First-principles data

formula & symmetry & system & lab value & functional & remark & result \\
\hline
Ba4LaO5(100) surface & I4, tetragonal & - & - & DFT (r2SCAN) & - & E_surf 0.52 J/m2 \\
AgIrS2 & P21/m, monoclinic & - & - & DFT (r2SCAN) & - & theoretical density 7.71 g/cm3; energy above the convex hull of competing phases -3 meV per atom; E_coh 4.37 eV per atom \\
AuCu3-type ScIn3 & - & - & volume = 22.18 Å³/atom (diffraction) & r²SCAN+rVV10 & - & atomic volume 22.3 A^3/atom \\
Cu2GeSe2S & Cc, monoclinic & - & - & r²SCAN+rVV10 & - & enthalpy of formation -0.31 eV per atom \\
NaTl3Se4(110) surface & P4/mcc, tetragonal & - & - & DFT (r2SCAN) & may be polar & E_surf 0.47 J/m2 \\
RhZn8Si7Sb16 & I-4, tetragonal & - & - & HSEsol & - & largest atomic magnetic moment 0.35 Bohr magnetons; μ_0M_s 0.01 T \\
Tl2Ti2O5 & C2/m & - & - & DFT (r2SCAN) & - & atomic volume 16.2 A^3/atom \\
potassium aluminate & I-42d, tetragonal & - & - & hybrid DFT (HSE06) & - & theoretical Eg 5.90 eV \\
V5Te8(20-1) surface & C2/m, monoclinic & - & - & DFT (r2SCAN) & - & workfunction 4.52 eV \\
Hf3Zr5N8 & R-3m, rhombohedral & - & - & DFT (r2SCAN) & - & theoretical density 9.63 g/cm3; energy above the convex hull of competing phases 41 meV per atom; E_coh 7.29 eV per atom; total DOS at the Fermi energy 0.30 per eV per atom \\
hcp Cd & P63/mmc & - & bulk modulus = 46.7 GPa (300 K) & DFT (r2SCAN) & - & compression modulus 47 GPa \\
Ag6SnF12 & R-3, rhombohedral & neutral vacancy on the Ag sublattice & - & r²SCAN+rVV10 & - & total magnetic moment change ΔM upon vacancy formation 1 Bohr magnetons \\